| Compound | Symmetry | System | Theory | Result | expt. |
|---|---|---|---|---|---|
| 4H-tin disulfide | - | ε_[11-20] = +1%, uniaxial | DD-r2SCANH | calculated minimum vertical band gap 2.781 eV; median optical transition energy E_med 6.856 eV | unstrained SnS2 (CdI2 type, P-3m1): smallest direct gap 2.88 eV (single crystal, forbidden direct transitions, optical absorption) |
| lithium barium copper arsenide (LiBa2CuAs2) | P-6m2 | at the lattice parameters of LiBa2CuP2 | GW (G0W0 from HSE06) | calculated minimum vertical band gap 1.055 eV | - |
| KRbCd2Ir2Cl12 | C2 | - | r2SCANh | calculated minimum vertical band gap 3.476 eV | - |
| C4Cl6Ge2O4Ru | P21/c | under 3 GPa pressure | HSEsol | calculated minimum vertical band gap 4.349 eV | - |
| hexagonal Al4SiC4 | - | (0001) plane strained biaxially by -2% | hybrid DFT (HSE06) | calculated minimum vertical band gap 2.712 eV; directionally averaged hole effective mass (harmonic mean) 0.978 m₀; strain energy 14.56 meV per atom; mean in-plane stress (negative in compression) -10.91 GPa | unstrained Al4SiC4 (hexagonal wurtzite-type Al4SiC4, P63mc): smallest direct gap 3.2 eV (phase modulated spectroscopic ellipsometry) |
| barium hafnium bismuth oxide (BaHfBi2O8) | C2/m | - | r2SCAN0 | calculated minimum vertical band gap 3.175 eV | - |
| C4H4I2 | P-1 | - | evGW0@r2SCAN | calculated minimum vertical band gap 5.398 eV | - |
| In2PAs | Pm | - | hybrid DFT (HSE06) | calculated minimum vertical band gap 0.900 eV | - |